Simulation summary

Q: What does PET-OMat-S (machine-learned potential) give for In5BP6 (space group Cm, monoclinic)?
A: The polycrystalline shear modulus in the Voigt-Reuss-Hill approximation is 37.71 GPa and the Hill Young's modulus EH is 95.16 GPa.

Q: What does SevenNet-0 (machine-learned potential) give for Ag?
A: The polycrystalline shear modulus in the Voigt-Reuss-Hill approximation is 15.75 GPa, the Hill Young's modulus EH is 44.67 GPa, the Poisson's ratio (Voigt–Reuss–Hill average) is 0.418, the polycrystalline longitudinal elastic wave velocity vl is 3.364 km s⁻¹, the polycrystalline shear wave velocity is 1.261 km s⁻¹ and the elastic Debye temperature θD is 162.3 K.
As measured, it has a shear modulus of 28 GPa (fcc), a Young's modulus of 75.8 GPa (fcc, average), a Poisson's ratio of 0.379 (polycrystal, drawn rod, static lateral contraction), a longitudinal speed of sound of 3.65 km/s (polycrystal, 295 K), a transverse speed of sound of 1.66 km/s (polycrystal) and a Debye temperature of 215 K (fcc, 298 K).

Q: What does SevenNet-l3i5 (machine-learned potential) give for Ba3Zr2SnO9 (space group P-3m1, trigonal)?
A: The polycrystalline shear modulus in the Voigt-Reuss-Hill approximation is 87.97 GPa, the Hill Young's modulus EH is 220.3 GPa, the single-crystal elastic constant C11 is 262.7 GPa, the single-crystal elastic constant C12 is 88.48 GPa, the single-crystal elastic constant C13 is 93.33 GPa and the single-crystal elastic constant C33 is 258.6 GPa.

Q: What does BLYP give for cubic PbTiO3?
A: The polycrystalline shear modulus in the Voigt-Reuss-Hill approximation is 88.64 GPa, the Hill Young's modulus EH is 226.1 GPa, the single-crystal elastic constant C11 is 266.1 GPa, the single-crystal elastic constant C12 is 118.7 GPa and the single-crystal elastic constant C44 is 100.3 GPa.
As measured, it has a C11 of 234 GPa (cubic paraelectric, 783 K) and a C44 of 62 GPa (cubic paraelectric, 783 K). As measured, PbTiO3 (P4mm) has a Young's modulus of 81 GPa (298 K).